Simulation summary

formula & space group & case & method & remark & result & experiment \\
\hline
LiCaCoH6 & F-43m, No. 216 & (110) plane strained biaxially by +2%, remaining dimensions unchanged & DFT-PBEsol & - & energy relative to the unstrained cell 2.342 meV/atom; mean in-plane stress, positive in tension 2.155 GPa & - \\
Al7P2Bi3Sb2 & R3m, No. 160 & - & DFT-PBEsol & without LO-TO splitting & top optical phonon 417 cm⁻¹ & - \\
GaAl3P3Sb & Cm, No. 8 & - & PET-OMat-S (machine-learned potential) & - & energy of formation -0.39 eV per atom & - \\
PtAu2Zn & P4mm & on the lattice of NiAu2Zn & DFT (LDA) & - & calculated band gap 0.00 eV & - \\
CaNi2AgZn2 & P-3m1, No. 164 & - & DFT-PBEsol & - & lowest optical phonon at the zone centre (negative if imaginary) 87.73 cm⁻¹ & - \\
Sn2GeSi9 & P3m1, No. 156 & - & DFT (LDA) & - & volume 21.6 Å³ per atom & - \\
MgO2 & Pa-3 & -1.5% biaxial strain in the (001) plane & RS-DDH & - & calculated band gap 8.22 eV & MgO2 (Pa-3): optical gap 4.41 eV (nanostructure, UV-Vis absorption) \\
V3HfCN3 & I4mm, No. 107 & constrained to the Ti3HfCN3 lattice & DFT-HSE06 & - & net moment 0.58 μB per atom & - \\
RuPtAl2 & Pmmm, No. 47 & - & MACE-MPA-0 (machine-learned potential) & without LO-TO splitting & top optical phonon 374 cm⁻¹ & - \\
Ta3Ru & P4/mmm, No. 123 & - & mBEEF & - & density of states within about 0.4 eV of the Fermi level 0.520 states/eV per atom & - \\
NaRhSe2 & R-3m, No. 166 & - & DFT (LDA) & - & energy of formation -0.70 eV per atom & - \\
MoRuNiAl & F-43m, No. 216 & constrained to the TiRuNiAl lattice & DFT-HSE06 & - & net moment 0.73 μB per atom & - \\
SrAgO2 & P4/mmm, No. 123 & -0.8% [001] uniaxial strain & DFT-r2SCAN & - & lowest optical phonon at the zone centre (negative if imaginary) 98.52 cm⁻¹ & - \\
Y2GeS & I-42d, No. 122 & - & DFT-r2SCAN & without LO-TO splitting & top optical phonon 261 cm⁻¹ & - \\
CaHgO2 & R-3m & +4.5% uniaxial strain along [11-20] & DFT-HSE06 & - & lattice constant c 18.66 Å; density 6.261 g/cm³; mean distance to the nearest neighbour 2.074 Å; shortest distance from Ca to its first shell of neighbours 2.370 Å; longest distance from Ca to its first shell of neighbours 2.418 Å; mean transverse strain -0.937 % & - \\
β-MoB2 & - & at 10 gigapascals & DFT-PBEsol & - & density of states within about 0.2 eV of the Fermi level 0.298 states/eV per atom & - \\
Mg2Sc2Pt3 & R-3m, No. 166 & - & DFT-HSE06 & - & density of states within about 0.2 eV of the Fermi level 0.463 states/eV per atom & - \\
PdCuIn2 & P-3m1 & - & DFT-r2SCAN & - & volume 19.5 Å³ per atom & - \\
TaAlAg4 & F-43m & - & HISS & - & calculated band gap 0.00 eV & - \\
Pb2Zn2S3Te & Pm, No. 6 & constrained to the Pb2Cd2S3Te lattice & DFT (LDA) & - & calculated band gap 1.03 eV & - \\
I8BrCl3 & P1, No. 1 & - & rVV10 & - & mean distance from Cl to its 2 nearest neighbours 2.668 Å & - \\
CoGe2 & Cmce, No. 64 & (100) plane strained biaxially by +3%, remaining dimensions unchanged & DFT-PBEsol & without LO-TO splitting & top optical phonon 267 cm⁻¹ & - \\
CoCu2SiSe4 & I-42m & - & DFT-r2SCAN & not the ground state & net moment 0.38 μB per atom & - \\
AuGeAs2 & C2/m, No. 12 & under biaxial strain of -0.75% in the (010) plane & PET-OMat-S (machine-learned potential) & - & lowest optical phonon at the zone centre (negative if imaginary) 48.05 cm⁻¹ & - \\
BaSr2Cu3O6 & C2/m, No. 12 & - & DFT-HSE06 & - & density of states within about 0.4 eV of the Fermi level 0.148 states/eV per atom; energy of mixing from SrCuO2 and BaCuO2 in the P4/mmm structure 13.06 meV/atom & - \\
CaMgAu2 & C2/m, No. 12 & - & DFT (LDA) & - & density of states within about 0.4 eV of the Fermi level 0.442 states/eV per atom & - \\
LiNbFeSn & F-43m, No. 216 & - & mBEEF & - & calculated band gap 0.82 eV & - \\
Cs2TaOF5 & I4mm, No. 107 & - & MACE-MPA-0 (machine-learned potential) & without LO-TO splitting & top optical phonon 833 cm⁻¹ & - \\
CsKRb2Mg4Sb4 & I4mm, No. 107 & - & PET-OMAD-S (machine-learned potential) & - & transverse speed of sound in a polycrystal 1.836 km/s; elastic Debye temperature 188.6 K & - \\
ScCu2Sn3 & P6/mmm & - & DFT-r2SCAN & - & volume 21.6 Å³ per atom & - \\
ZrTiSi2 & Pmn21, No. 31 & - & SevenNet-l3i5 (machine-learned potential) & - & lowest optical phonon at the zone centre (negative if imaginary) 141.6 cm⁻¹ & - \\
SnGe2Pb5 & R3m & - & DFT-HSE06 & doubtful: it includes the strain energy of another functional's geometry & energy of formation 0.23 eV per atom & - \\